Relaxed structures from a DFT study of interstitial Ru in Sb2S3 (Pnma)

They can include metastable forms and reference structures, such as a clean host or a free molecule. Learned potentials proposed many of the starting structures, and made any amorphous part.

A periodic cell (RuS72Sb48, charge -3, atomic moments summing to 0.8 μB), relaxed in r2SCAN+rVV10 with forces of up to 0.12 eV/Å left:
121
Lattice="0 11.4668 -11.2231 0 -11.4668 -11.2231 -11.522 0 -11.2231" pbc="T T T"
S -11.478 -0.5 -29.838
Sb -9.489 -1.153 -28.125
Sb -11.462 -4.52 -27.274
S -7.742 1.466 -27.104
S -11.521 1.451 -26.996
S -11.502 -2.222 -26.353
S -7.644 -2.268 -26.327
Sb -9.575 2.609 -25.903
S -9.618 -5.137 -25.523
S -9.472 6.225 -25.466
S -5.857 0.45 -24.245
S -9.574 0.643 -24.245
Sb -5.71 -3.139 -24.047
Sb -9.503 -3.014 -24.018
S -11.379 -8.08 -23.601
S -7.675 3.527 -23.436
S -11.506 -4.096 -22.853
S -7.74 -4.253 -22.718
S -11.443 7.212 -22.711
S -7.603 7.168 -22.734
Sb -7.723 1.104 -22.516
Sb -3.783 1.28 -22.327
Sb -5.902 4.548 -21.869
Sb -9.448 -6.91 -21.838
S -9.291 -1.254 -21.685
Sb -9.649 4.609 -21.611
S -1.892 -1.47 -21.367
S -5.716 -1.405 -21.369
S -9.634 10.054 -21.352
S -1.907 2.289 -20.81
S -9.638 2.316 -20.689
S -5.668 2.413 -20.653
S -9.701 -9.045 -20.611
Sb -7.607 8.983 -20.359
Sb -7.712 -2.528 -20.346
Sb -3.826 -2.532 -20.093
Sb -11.505 8.905 -20.094
S -7.668 -6.232 -19.957
S -7.687 5.232 -19.969
S -3.794 -6.223 -19.92
S -3.768 5.401 -19.833
S -7.777 -0.538 -18.631
S -3.862 -0.477 -18.626
S -7.524 10.931 -18.619
Sb -0.012 3.212 -18.491
Sb -7.662 -8.293 -18.447
Sb -7.672 3.184 -18.428
Sb -3.771 3.267 -18.423
Sb -11.51 3.219 -18.344
S -1.919 -3.381 -17.863
S -9.708 -3.49 -17.786
S -5.767 -3.427 -17.844
S -9.536 8.035 -17.846
S -5.649 7.954 -17.71
S -9.602 -7.191 -17.195
S -5.754 -7.158 -17.18
S -9.577 4.319 -17.163
S -5.739 4.337 -17.208
S -1.911 -7.122 -17.116
S -1.912 4.294 -17.054
Sb -9.699 -1.191 -16.912
Sb -5.885 -1.124 -16.923
Sb -1.9 -1.122 -16.907
Sb -5.669 10.267 -16.874
Sb -7.733 -4.551 -16.122
Sb -3.904 -4.523 -16.095
Sb -7.648 6.921 -16.065
Sb -11.512 -4.602 -15.959
S -7.571 1.492 -15.916
Sb -3.849 6.864 -15.894
S -3.83 1.49 -15.799
S -3.831 -9.979 -15.719
S -11.517 1.507 -15.713
S -7.71 -2.277 -15.152
S -3.831 -2.255 -15.091
S -11.453 -2.36 -14.895
S -3.868 9.105 -14.839
Sb -5.78 2.649 -14.695
Sb -1.908 2.625 -14.56
Sb -5.728 -8.942 -14.376
Sb -1.92 -8.891 -14.427
S -5.765 -5.182 -14.367
S -1.895 -5.143 -14.336
Sb -9.632 2.52 -14.338
S -5.862 6.237 -14.203
S -1.887 6.204 -14.148
S -9.464 0.402 -13.07
S -5.77 0.678 -13.058
Sb -1.996 -3.01 -13.027
S -1.935 0.605 -13.026
S -1.921 -10.913 -12.921
Sb -5.852 -3.082 -12.865
Sb -9.596 -3.179 -12.835
Sb -1.887 8.306 -12.781
S -3.952 -8.061 -12.364
S -3.822 3.539 -12.227
S -0.012 3.501 -12.228
S -7.696 3.595 -12.21
S -3.869 -4.142 -11.68
S -3.857 7.232 -11.496
Sb -7.645 1.063 -11.343
Sb -3.838 1.262 -11.252
Sb -0.034 1.239 -11.241
Sb -0.116 -10.196 -11.1
S -6.211 -1.181 -10.645
Sb -1.916 4.607 -10.535
S -2.062 -1.256 -10.372
Sb -5.723 4.617 -10.425
Sb -1.882 -6.087 -10.306
S -5.716 2.346 -9.463
S -1.918 2.333 -9.536
Sb -0.347 -2.723 -9.343
Sb -3.697 -2.732 -9.106
S -0.017 5.231 -8.681
S -0.074 -6.08 -8.528
Ru -1.958 -4.388 -8.29
S -3.72 -0.644 -7.36
S -0.122 -0.587 -7.368
Sb -3.829 3.228 -7.167
S -1.905 -3.513 -6.186
Sb -1.89 -1.006 -5.668

A periodic cell (RuS36Sb24, charge +6), relaxed in HSE06:
61
Lattice="0 0 -11.2231 0 -11.4668 0 -11.522 0 0" pbc="T T T"
Sb -7.69 -10.289 -11.21
S -3.696 -4.596 -11.034
Sb -5.967 -6.975 -10.616
Sb -9.602 -6.845 -10.407
S -9.622 -1.413 -10.151
S -5.804 -1.353 -10.12
S -1.904 -1.337 -10.023
S -5.695 -9.151 -9.57
S -9.638 -9.149 -9.581
S -1.915 -8.999 -9.38
S -3.548 -5.462 -9.142
Sb -7.694 -2.579 -9.08
Ru -1.879 -6.839 -9.014
S -7.722 -6.288 -8.784
Sb -0.027 -2.494 -8.84
Sb -3.85 -2.369 -8.828
S -11.317 -6.238 -8.495
Sb -7.589 -8.304 -7.231
S -7.723 -0.703 -7.245
S -11.455 -0.54 -7.244
S -3.927 -0.525 -7.16
Sb -11.332 -8.44 -7.05
Sb -3.917 -8.834 -6.881
S -2.024 -7.153 -6.635
S -1.911 -3.416 -6.577
S -5.785 -3.553 -6.456
S -9.649 -3.553 -6.286
S -5.634 -7.185 -6.136
S -9.412 -7.242 -5.86
Sb -9.625 -1.146 -5.668
Sb -5.806 -1.25 -5.524
Sb -2.001 -1.264 -5.476
Sb -3.984 -4.535 -4.978
Sb -11.408 -4.596 -4.786
S -7.617 -10.097 -4.551
S -3.858 -9.997 -4.577
S -11.439 -9.91 -4.645
Sb -7.713 -4.738 -4.631
S -3.814 -2.386 -3.811
S -0.199 -2.474 -3.558
S -7.575 -2.484 -3.535
Sb -9.494 -8.895 -3.413
Sb -5.818 -8.892 -3.318
Sb -1.817 -8.951 -3.233
S -9.634 -5.272 -2.978
S -5.691 -5.334 -3.044
S -1.985 -5.426 -2.662
S -1.893 -10.946 -1.845
Sb -5.899 -3.244 -1.757
S -9.583 -10.857 -1.74
S -5.677 -10.848 -1.743
Sb -1.789 -3.159 -1.606
Sb -9.602 -3.196 -1.522
S -11.502 -8.029 -1.271
S -3.769 -7.983 -1.184
S -7.652 -7.975 -0.982
Sb -1.837 -6.494 -0.437
S -7.688 -4.253 -0.278
S 0 -4.22 -0.181
Sb -11.491 -10.213 -0.068
Sb -3.818 -10.208 -0.076

A periodic cell (RuS36Sb24, charge +5, net moment 3 μB), relaxed in HSE06:
61
Lattice="0 0 -11.2231 0 -11.4668 0 -11.522 0 0" pbc="T T T"
Sb -11.415 -10.341 -11.212
Sb -9.571 -7.019 -10.61
Sb -5.696 -7.071 -10.364
Sb -1.96 -7.106 -10.333
S -2.29 -1.132 -10.171
S -9.575 -1.475 -10.106
S -5.538 -1.271 -10.087
Ru -3.822 -11.031 -9.619
S -9.583 -9.314 -9.598
S -5.606 -9.383 -9.33
S -2.075 -9.4 -9.253
S -0.056 -6.469 -8.797
S -7.614 -6.445 -8.8
Sb -7.663 -2.409 -8.762
S -3.827 -6.288 -8.661
Sb -3.876 -2.575 -8.709
Sb -11.353 -2.501 -8.646
S -3.843 -0.493 -7.371
S -7.626 -0.421 -7.316
S -0.054 -0.441 -7.335
Sb -11.486 -8.344 -7.095
Sb -7.668 -8.332 -7.124
Sb -3.801 -8.247 -7.062
S -9.6 -3.285 -6.921
S -5.702 -3.394 -6.626
S -1.921 -3.4 -6.569
S -9.572 -7.163 -5.992
S -5.807 -7.171 -5.897
S -1.814 -7.171 -5.891
Sb -9.578 -1.078 -5.689
Sb -5.837 -1.202 -5.494
Sb -1.807 -1.196 -5.467
Sb -3.814 -4.483 -4.966
S -3.849 -9.892 -4.661
Sb -11.511 -4.58 -4.736
Sb -7.67 -4.628 -4.696
S -7.753 -10.053 -4.571
S -11.454 -10.042 -4.568
S -7.729 -2.268 -3.982
S -11.469 -2.258 -3.921
S -3.839 -2.324 -3.843
Sb -5.807 -8.824 -3.472
Sb -1.881 -8.837 -3.431
Sb -9.597 -8.942 -3.291
S -5.808 -5.212 -3.131
S -1.847 -5.213 -3.147
S -9.586 -5.16 -3.045
S -5.804 -11.017 -2.054
S -1.891 -11.024 -2.069
S -9.592 -10.973 -1.726
Sb -5.742 -3.261 -1.552
Sb -1.908 -3.277 -1.582
Sb -9.579 -3.209 -1.373
S -3.84 -8.016 -1.3
S -7.619 -8.101 -0.963
S -0.045 -8.119 -0.96
Sb -3.843 -10.329 -0.848
S -3.826 -4.341 -0.344
S -7.632 -4.316 -0.232
S -0.006 -4.301 -0.246
Sb -7.721 -10.34 -0.019

A periodic cell (RuS36Sb24, charge +4, net moment 2 μB), relaxed in HSE06 with forces of up to 0.11 eV/Å left:
61
Lattice="0 0 -11.2231 0 -11.4668 0 -11.522 0 0" pbc="T T T"
Sb -7.731 -10.349 -11.208
Sb -9.575 -7.017 -10.563
Sb -5.692 -7.075 -10.368
Sb -1.948 -7.03 -10.374
S -5.389 -1.133 -10.182
S -9.644 -1.443 -10.087
S -2.111 -1.254 -10.057
Ru -3.803 -10.984 -9.599
S -9.602 -9.32 -9.593
S -2.029 -9.396 -9.423
S -5.594 -9.346 -9.275
S -7.642 -6.445 -8.785
S -0.035 -6.437 -8.785
Sb -3.829 -2.55 -8.773
S -3.791 -6.259 -8.659
Sb -7.818 -2.428 -8.652
Sb -0.007 -2.409 -8.736
S -3.844 -0.488 -7.365
S -7.623 -0.398 -7.311
S -0.043 -0.415 -7.294
Sb -11.496 -8.312 -7.086
Sb -7.678 -8.34 -7.108
Sb -3.818 -8.225 -7.082
S -9.555 -3.237 -6.913
S -5.752 -3.374 -6.563
S -1.94 -3.37 -6.591
S -9.582 -7.173 -5.955
S -5.807 -7.167 -5.899
S -1.804 -7.153 -5.85
Sb -9.595 -1.047 -5.656
Sb -5.841 -1.176 -5.453
Sb -1.826 -1.175 -5.488
Sb -3.84 -4.465 -4.956
Sb -7.646 -4.571 -4.735
Sb -0.007 -4.586 -4.715
S -7.748 -10.026 -4.564
S -3.863 -9.896 -4.633
S -11.457 -10.021 -4.541
S -11.454 -2.242 -3.96
S -7.717 -2.254 -3.919
S -3.839 -2.306 -3.844
Sb -5.8 -8.825 -3.446
Sb -1.9 -8.834 -3.428
Sb -9.596 -8.926 -3.266
S -5.788 -5.197 -3.142
S -1.862 -5.173 -3.132
S -9.598 -5.142 -3.053
S -1.885 -11.033 -2.057
S -5.809 -11.012 -2.035
S -9.559 -10.969 -1.731
Sb -5.744 -3.245 -1.571
Sb -1.901 -3.226 -1.546
Sb -9.582 -3.204 -1.395
S -3.852 -8.013 -1.256
S -0.036 -8.127 -0.97
S -7.605 -8.11 -0.923
Sb -3.835 -10.336 -0.837
S -3.814 -4.324 -0.351
S -7.637 -4.293 -0.257
S -0.011 -4.28 -0.232
Sb -11.428 -10.352 -0.01

A periodic cell (RuS36Sb24, charge +3, net moment 1 μB), relaxed in HSE06:
61
Lattice="0 0 -11.2231 0 -11.4668 0 -11.522 0 0" pbc="T T T"
Sb -11.472 -10.346 -11.217
Sb -9.579 -7.009 -10.542
Sb -5.694 -7.123 -10.404
Sb -1.947 -7.105 -10.386
S -9.62 -1.445 -10.095
S -5.494 -1.257 -10.087
S -2.159 -1.271 -10.086
Ru -3.834 -11.016 -9.642
S -9.599 -9.323 -9.605
S -5.603 -9.396 -9.31
S -2.029 -9.401 -9.325
S -7.633 -6.466 -8.799
S -0.017 -6.448 -8.791
Sb -3.845 -2.627 -8.767
S -3.816 -6.31 -8.682
Sb -7.731 -2.416 -8.706
Sb -0.002 -2.397 -8.743
S -3.833 -0.547 -7.381
S -7.639 -0.413 -7.305
S -0.035 -0.415 -7.298
Sb -11.466 -8.33 -7.109
Sb -7.68 -8.339 -7.102
Sb -3.805 -8.278 -7.144
S -9.582 -3.277 -6.851
S -5.75 -3.384 -6.582
S -1.908 -3.384 -6.567
S -9.565 -7.145 -5.959
S -5.795 -7.198 -5.904
S -1.811 -7.194 -5.894
Sb -9.592 -1.114 -5.639
Sb -5.807 -1.171 -5.518
Sb -1.851 -1.17 -5.51
Sb -3.824 -4.5 -4.903
Sb -11.515 -4.556 -4.774
Sb -7.654 -4.563 -4.766
S -11.466 -10.019 -4.552
S -7.747 -10.021 -4.563
S -3.858 -9.93 -4.642
S -11.472 -2.257 -3.917
S -7.703 -2.262 -3.915
S -3.836 -2.305 -3.852
Sb -5.796 -8.838 -3.464
Sb -1.901 -8.843 -3.454
Sb -9.605 -8.932 -3.256
S -9.586 -5.15 -3.073
S -5.78 -5.19 -3.143
S -1.862 -5.183 -3.147
S -5.798 -11.022 -2.052
S -1.891 -11.023 -2.055
S -9.592 -10.971 -1.737
Sb -5.726 -3.24 -1.559
Sb -1.9 -3.239 -1.555
Sb -9.572 -3.217 -1.434
S -3.835 -8.024 -1.226
S -7.615 -8.126 -0.962
S -0.042 -8.13 -0.98
Sb -3.842 -10.36 -0.816
S -3.809 -4.352 -0.358
S -7.622 -4.293 -0.26
S 0 -4.286 -0.251
Sb -7.738 -10.365 -0.019

A periodic cell (RuS36Sb24, charge +2), relaxed in HSE06:
61
Lattice="0 0 -11.2231 0 -11.4668 0 -11.522 0 0" pbc="T T T"
Sb -11.471 -10.344 -11.221
Sb -9.58 -7.011 -10.543
Sb -5.694 -7.128 -10.385
Sb -1.952 -7.114 -10.368
S -9.614 -1.403 -10.103
S -5.516 -1.309 -10.08
S -2.158 -1.318 -10.086
Ru -3.831 -10.998 -9.61
S -9.597 -9.314 -9.599
S -5.662 -9.404 -9.342
S -1.998 -9.402 -9.333
S -7.642 -6.452 -8.796
S -0.013 -6.442 -8.789
Sb -3.844 -2.674 -8.812
Sb -7.67 -2.371 -8.768
Sb -0.04 -2.363 -8.803
S -3.826 -6.319 -8.67
S -3.831 -0.592 -7.372
S -7.645 -0.416 -7.293
S -0.023 -0.425 -7.295
Sb -3.804 -8.309 -7.165
Sb -11.468 -8.333 -7.114
Sb -7.678 -8.334 -7.108
S -9.574 -3.319 -6.734
S -5.766 -3.386 -6.565
S -1.89 -3.388 -6.558
S -9.568 -7.135 -5.964
S -5.783 -7.208 -5.916
S -1.828 -7.203 -5.917
Sb -9.589 -1.147 -5.598
Sb -5.79 -1.16 -5.533
Sb -1.865 -1.158 -5.539
Sb -3.824 -4.509 -4.876
Sb -11.497 -4.526 -4.822
Sb -7.67 -4.531 -4.817
S -11.476 -10 -4.56
S -7.743 -10.005 -4.561
S -3.862 -9.935 -4.64
S -11.487 -2.259 -3.891
S -7.687 -2.26 -3.889
S -3.832 -2.301 -3.856
Sb -5.796 -8.839 -3.452
Sb -1.907 -8.845 -3.448
Sb -9.607 -8.933 -3.235
S -5.771 -5.183 -3.144
S -1.867 -5.177 -3.148
S -9.583 -5.146 -3.085
S -5.794 -11.009 -2.033
S -1.889 -11.009 -2.042
S -9.598 -10.97 -1.761
Sb -5.719 -3.248 -1.556
Sb -1.9 -3.245 -1.559
Sb -9.57 -3.213 -1.474
S -3.835 -8.026 -1.22
S -7.627 -8.126 -0.977
S -0.041 -8.127 -0.988
Sb -3.838 -10.357 -0.765
S -3.804 -4.358 -0.337
S -11.513 -4.268 -0.254
S -7.628 -4.273 -0.258
Sb -7.726 -10.357 -0.008

A periodic cell (RuS36Sb24, charge +1, net moment 1 μB), relaxed in HSE06:
61
Lattice="0 0 -11.2231 0 -11.4668 0 -11.522 0 0" pbc="T T T"
Sb -7.689 -10.233 -10.968
Sb -5.758 -6.974 -10.368
Sb -1.937 -6.874 -10.354
Sb -9.579 -6.938 -10.319
S -1.861 -1.782 -10.267
S -9.587 -1.54 -10.18
S -5.774 -1.5 -10.182
Ru -1.846 -11.069 -9.498
S -5.75 -9.26 -9.45
S -9.657 -9.214 -9.425
Sb -11.419 -2.774 -8.961
Sb -3.895 -2.698 -8.977
Sb -7.665 -2.597 -8.928
S -1.896 -8.865 -8.846
S -7.676 -6.319 -8.645
S -11.409 -6.168 -8.587
S -3.985 -6.223 -8.614
S -3.492 -0.436 -7.864
S -0.113 -0.557 -7.701
S -7.693 -0.562 -7.412
Sb -11.506 -8.18 -7.135
Sb -3.896 -8.198 -7.075
Sb -7.685 -8.224 -6.985
S -1.904 -3.462 -6.673
S -9.63 -3.394 -6.672
S -5.66 -3.35 -6.696
Sb -1.891 -1.13 -5.939
S -1.946 -7.177 -5.839
S -9.457 -7.125 -5.683
S -5.859 -7.126 -5.725
Sb -9.582 -1.163 -5.722
Sb -5.869 -1.223 -5.581
Sb -7.644 -4.598 -4.859
Sb -11.47 -4.477 -4.921
Sb -3.812 -4.493 -4.907
S -3.933 -10.014 -4.529
S -0.055 -10.008 -4.546
S -7.771 -10.103 -4.311
S -7.674 -2.152 -4.052
S -11.501 -2.258 -3.937
S -3.858 -2.271 -3.915
Sb -2.002 -8.917 -3.387
Sb -9.71 -8.929 -3.239
S -1.9 -5.189 -3.209
S -9.497 -5.084 -3.167
S -5.796 -5.131 -3.157
Sb -5.81 -8.982 -3.144
S -1.973 -10.985 -1.899
Sb -1.876 -3.188 -1.777
S -5.731 -10.965 -1.636
S -9.851 -10.944 -1.586
Sb -5.74 -3.189 -1.559
Sb -9.539 -3.163 -1.515
S -7.722 -8.098 -0.908
S -0.172 -7.986 -0.822
S -3.697 -8.078 -0.742
S -11.462 -4.309 -0.451
S -3.807 -4.274 -0.416
S -7.642 -4.324 -0.305
Sb -0.209 -10.298 -0.165
Sb -3.74 -10.414 -0.008

A periodic cell (RuS36Sb24), relaxed in HSE06 with forces of up to 0.12 eV/Å left:
61
Lattice="0 0 -11.2231 0 -11.4668 0 -11.522 0 0" pbc="T T T"
Sb -3.631 -10.593 -11.104
Sb -7.639 -10.294 -11.149
Sb -5.729 -7.056 -10.411
Sb -1.967 -6.874 -10.411
Sb -9.567 -6.917 -10.299
S -1.8 -1.728 -10.235
S -9.581 -1.544 -10.162
S -5.785 -1.489 -10.148
Ru -1.743 -11.013 -9.458
S -5.738 -9.291 -9.441
S -9.708 -9.152 -9.372
Sb -11.405 -2.796 -8.963
Sb -3.86 -2.64 -8.955
S -1.848 -8.83 -8.853
Sb -7.656 -2.614 -8.924
S -7.645 -6.271 -8.685
S -3.971 -6.229 -8.652
S -11.43 -6.089 -8.597
S -3.421 -0.391 -7.86
S -0.037 -0.618 -7.598
S -7.712 -0.585 -7.397
Sb -11.508 -8.115 -7.188
Sb -3.887 -8.183 -7.095
Sb -7.679 -8.182 -7.037
S -1.907 -3.465 -6.656
S -5.648 -3.347 -6.688
S -9.614 -3.419 -6.623
Sb -1.892 -1.144 -5.872
S -1.981 -7.172 -5.818
S -5.835 -7.104 -5.764
S -9.424 -7.056 -5.697
Sb -9.632 -1.141 -5.733
Sb -5.916 -1.229 -5.548
Sb -7.656 -4.593 -4.859
Sb -11.472 -4.492 -4.922
Sb -3.817 -4.527 -4.872
S -0.084 -10.002 -4.576
S -3.972 -10.075 -4.475
S -7.878 -10.028 -4.519
S -7.656 -2.18 -4.004
S -3.846 -2.289 -3.888
S -0.008 -2.261 -3.941
Sb -2.04 -8.969 -3.337
Sb -9.744 -8.899 -3.323
Sb -5.926 -9.071 -3.162
S -1.899 -5.187 -3.172
S -9.505 -5.058 -3.155
S -5.78 -5.148 -3.129
S -1.877 -11.026 -1.868
S -6.116 -11.077 -1.807
Sb -1.882 -3.172 -1.756
S -9.814 -10.918 -1.604
Sb -5.726 -3.178 -1.583
Sb -9.535 -3.138 -1.499
S -7.746 -8.07 -0.918
S -0.165 -7.966 -0.857
S -3.655 -8.206 -0.686
S -11.451 -4.284 -0.424
S -3.793 -4.23 -0.378
S -7.641 -4.289 -0.309
Sb -0.157 -10.259 -0.145

A periodic cell (RuS36Sb24, charge -1, net moment 1 μB), relaxed in HSE06 with forces of up to 0.14 eV/Å left:
61
Lattice="0 0 -11.2231 0 -11.4668 0 -11.522 0 0" pbc="T T T"
Sb -1.924 -6.745 -10.595
Sb -9.736 -6.863 -10.317
Sb -5.681 -6.849 -10.326
S -9.626 -1.432 -10.17
S -5.762 -1.415 -10.179
S -1.925 -1.432 -10.186
S -1.938 -9.054 -9.658
S -9.546 -9.154 -9.574
S -5.817 -9.18 -9.643
Sb -3.857 -2.555 -8.998
Sb -0.001 -2.578 -8.986
Sb -7.694 -2.509 -8.906
S -3.672 -6.308 -8.762
S -0.229 -6.279 -8.757
S -7.645 -6.257 -8.69
Ru -1.978 -7.755 -7.572
S -3.784 -0.639 -7.379
S -0.038 -0.645 -7.379
S -7.674 -0.525 -7.396
Sb -7.65 -8.234 -7.069
Sb -11.255 -8.96 -6.871
Sb -4.144 -8.96 -6.827
S -9.575 -3.431 -6.669
S -5.759 -3.435 -6.652
S -1.903 -3.516 -6.57
S -9.643 -7.163 -6.03
S -5.703 -7.138 -5.965
Sb -9.609 -1.205 -5.679
Sb -5.737 -1.199 -5.689
Sb -1.896 -1.273 -5.564
S -1.885 -6.916 -5.478
Sb -7.68 -4.556 -4.882
Sb -3.798 -4.624 -4.886
Sb -0.066 -4.647 -4.908
S -7.704 -9.921 -4.557
S -0.102 -9.927 -4.582
S -3.777 -9.934 -4.504
S -11.496 -2.31 -3.916
S -7.673 -2.305 -3.934
S -3.849 -2.311 -3.909
Sb -1.942 -8.672 -3.287
Sb -9.551 -8.847 -3.199
Sb -5.861 -8.816 -3.175
S -9.547 -5.2 -3.122
S -5.773 -5.186 -3.122
S -1.908 -5.089 -3.106
S -9.65 -10.914 -1.852
S -5.758 -10.903 -1.849
S -1.898 -10.813 -1.824
Sb -9.544 -3.206 -1.65
Sb -5.758 -3.184 -1.646
Sb -1.885 -3.049 -1.646
S -7.706 -8.025 -1.194
S -11.425 -7.97 -1.06
S -3.927 -8.005 -1.121
S -11.508 -4.199 -0.398
S -3.792 -4.18 -0.397
S -7.642 -4.239 -0.335
Sb -7.678 -10.211 -0.083
Sb -3.85 -10.224 -0.103
Sb -0.003 -10.221 -0.105

A periodic cell (RuS36Sb24, charge -2), relaxed in HSE06:
61
Lattice="0 0 -11.2231 0 -11.4668 0 -11.522 0 0" pbc="T T T"
Sb -7.676 -10.163 -11.221
Sb -1.968 -6.741 -10.635
Sb -9.822 -6.868 -10.29
Sb -5.657 -6.827 -10.248
S -9.638 -1.468 -10.182
S -1.933 -1.486 -10.177
S -5.765 -1.447 -10.16
S -1.948 -9.027 -9.721
S -5.863 -9.159 -9.605
S -9.48 -9.127 -9.526
Sb -11.516 -2.623 -8.99
Sb -3.872 -2.603 -8.983
Sb -7.695 -2.548 -8.908
S -3.639 -6.352 -8.727
S -0.287 -6.33 -8.744
S -7.61 -6.196 -8.616
Ru -1.944 -7.878 -7.611
S -3.775 -0.676 -7.382
S -0.046 -0.679 -7.406
S -7.697 -0.533 -7.429
Sb -7.636 -8.174 -7.067
Sb -11.271 -9.043 -6.876
Sb -4.103 -9.049 -6.827
S -9.589 -3.43 -6.665
S -5.778 -3.425 -6.68
S -1.895 -3.531 -6.547
S -9.675 -7.174 -6.038
S -5.634 -7.165 -5.96
Sb -9.606 -1.169 -5.748
Sb -5.728 -1.207 -5.685
S -1.928 -6.866 -5.55
Sb -1.915 -1.282 -5.524
Sb -3.736 -4.666 -4.918
Sb -7.644 -4.581 -4.869
Sb -0.02 -4.614 -4.897
S -0.17 -9.904 -4.567
S -7.71 -9.923 -4.522
S -3.706 -9.901 -4.474
S -11.502 -2.299 -3.899
S -7.664 -2.316 -3.949
S -3.857 -2.289 -3.93
Sb -1.922 -8.406 -3.563
Sb -9.538 -8.853 -3.169
Sb -5.86 -8.812 -3.142
S -9.529 -5.188 -3.118
S -5.778 -5.195 -3.116
S -1.913 -5.059 -3.109
S -9.693 -10.914 -1.844
S -5.734 -10.901 -1.847
S -1.886 -10.774 -1.765
Sb -5.776 -3.189 -1.655
Sb -9.54 -3.185 -1.644
Sb -1.899 -3.02 -1.62
S -7.716 -8.045 -1.241
S -3.987 -7.974 -1.082
S -11.366 -7.937 -0.985
S -11.515 -4.206 -0.432
S -3.808 -4.185 -0.409
S -7.654 -4.243 -0.34
Sb -3.798 -10.229 -0.151
Sb -0.052 -10.245 -0.128

A periodic cell (RuS36Sb24, charge -3, net moment 1 μB), relaxed in HSE06 with forces of up to 0.10 eV/Å left:
61
Lattice="0 0 -11.2231 0 -11.4668 0 -11.522 0 0" pbc="T T T"
Sb -1.9 -6.757 -10.663
Sb -5.559 -6.882 -10.353
S -2.189 -1.41 -10.343
Sb -9.708 -6.787 -10.185
S -9.608 -1.398 -10.205
S -5.835 -1.396 -10.183
S -1.893 -9.049 -9.728
S -5.884 -9.153 -9.578
S -9.502 -9.103 -9.541
Sb -11.225 -3.051 -9.287
Sb -3.905 -2.607 -9.136
Sb -7.736 -2.515 -8.993
S -3.601 -6.391 -8.767
S -0.275 -6.338 -8.717
S -7.688 -6.195 -8.609
Ru -1.924 -7.92 -7.614
S -0.006 -0.785 -7.38
S -3.787 -0.711 -7.402
S -7.714 -0.548 -7.417
Sb -7.671 -8.186 -7.06
Sb -11.257 -9.096 -6.858
Sb -4.112 -9.063 -6.848
S -5.825 -3.473 -6.586
S -1.911 -3.565 -6.514
S -9.545 -3.458 -6.504
S -9.687 -7.185 -5.994
S -5.654 -7.157 -6.006
Sb -5.679 -1.219 -5.707
Sb -9.65 -1.138 -5.736
S -1.938 -6.874 -5.567
Sb -1.812 -1.271 -5.639
Sb -7.708 -4.565 -4.907
Sb -3.781 -4.612 -4.82
Sb -0.101 -4.592 -4.825
S -7.691 -9.894 -4.527
S -3.718 -9.883 -4.485
S -0.183 -9.873 -4.52
S -11.515 -2.26 -3.873
S -3.896 -2.274 -3.884
S -7.655 -2.373 -3.795
Sb -1.941 -8.341 -3.586
Sb -9.547 -8.817 -3.158
Sb -5.856 -8.809 -3.168
S -9.591 -5.198 -3.059
S -5.756 -5.234 -3.061
S -1.936 -5.023 -3.023
S -9.66 -10.907 -1.879
S -5.731 -10.883 -1.84
S -1.907 -10.767 -1.756
Sb -9.478 -3.138 -1.752
Sb -5.779 -3.187 -1.721
Sb -2.014 -2.883 -1.483
S -7.695 -8.02 -1.228
S -3.981 -7.957 -1.025
S -11.354 -7.95 -1.042
S -7.671 -4.192 -0.352
S -3.818 -4.213 -0.355
S -0.026 -4.127 -0.377
Sb -11.521 -10.225 -0.155
Sb -3.733 -10.272 -0.103
Sb -7.633 -10.148 -0.011

A periodic cell (RuS36Sb24, charge -4), relaxed in HSE06:
61
Lattice="0 0 -11.2231 0 -11.4668 0 -11.522 0 0" pbc="T T T"
Sb -3.841 -10.141 -11.102
Sb -0.192 -10.154 -11.025
Sb -9.547 -6.949 -10.653
Sb -5.9 -6.929 -10.65
S -6.078 -1.153 -10.463
S -1.971 -1.384 -10.354
S -9.402 -1.153 -10.367
Sb -1.941 -6.091 -10.208
S -1.966 -9.249 -9.51
S -9.759 -9.02 -9.387
S -5.671 -9.015 -9.395
Sb -7.705 -2.435 -9.185
Sb -3.673 -2.753 -9.118
Sb -0.278 -2.761 -9.102
S -7.714 -6.24 -8.799
S -3.774 -6.099 -8.495
S -0.122 -6.087 -8.487
Ru -1.977 -4.365 -8.283
S -7.691 -0.584 -7.357
Sb -7.692 -8.222 -7.279
S -3.761 -0.706 -7.336
S -0.173 -0.722 -7.329
Sb -3.822 -8.207 -7.167
Sb -0.04 -8.211 -7.189
S -9.677 -3.515 -6.564
S -5.724 -3.522 -6.536
S -1.971 -3.542 -6.192
S -9.601 -7.211 -5.951
S -5.78 -7.18 -5.962
S -1.925 -7.219 -5.772
Sb -9.659 -1.257 -5.67
Sb -5.79 -1.236 -5.692
Sb -1.969 -1.073 -5.642
Sb -7.713 -4.596 -4.875
Sb -3.881 -4.598 -4.769
Sb -0.03 -4.591 -4.776
S -7.695 -10.061 -4.676
S -3.875 -9.987 -4.476
S -0.035 -10.029 -4.455
S -7.721 -2.326 -3.953
S -11.461 -2.347 -3.771
S -3.947 -2.371 -3.735
Sb -5.833 -9.024 -3.252
Sb -9.578 -9.095 -3.232
Sb -1.954 -8.913 -3.18
S -9.529 -5.208 -3.061
S -5.899 -5.2 -3.039
S -1.927 -5.199 -3.017
S -9.524 -11.119 -1.856
S -5.833 -10.994 -1.806
S -1.966 -10.87 -1.66
Sb -9.567 -3.149 -1.668
Sb -5.829 -3.122 -1.69
Sb -1.931 -3.092 -1.668
S -11.423 -8.094 -1.088
S -3.98 -8.031 -1.097
S -7.712 -7.793 -0.944
S -11.496 -4.197 -0.435
S -3.905 -4.163 -0.438
S -7.708 -4.204 -0.249
Sb -7.776 -10.811 -0.018
